First-principles data

1. HfNb2O8Ti [Pm, No. 6], under uniaxial strain of +1.2% in the [100] direction: PBEsol atomic volume 11.6 Å³/atom
2. 6H-BaO3Ti: SevenNet-0+D3(BJ) (machine-learned potential) atomic volume 13.3 Å³/atom; vs measured: volume = 13.21 Å³/atom (296 K, diffraction)
3. antiperovskite AlCLa3: LDA atomic volume 26.9 Å³/atom
4. wurtzite GaAs [P63mc]: PET-OMat-S+D3(BJ) (machine-learned potential) atomic volume 23.0 Å³/atom; vs measured: GaAs (F-43m): volume = 22.59 Å³/atom (diffraction)
5. AsIn2P [Pmm2, No. 25]: PBE atomic volume 28.0 Å³/atom
6. NiAs-type MoN [P6_3/mmc, No. 194], under uniaxial strain of -1.5% in the [1-100] direction: PET-OMAD-S (machine-learned potential) atomic volume 9.7 Å³/atom; vs measured: unstrained MoN (P63mc): volume = 10.01 Å³/atom (diffraction)
7. Au2Li [P-3m1, No. 164]: r2SCAN atomic volume 16.1 Å³/atom
8. SiSn [I-4m2, No. 119]: LAK atomic volume 22.1 Å³/atom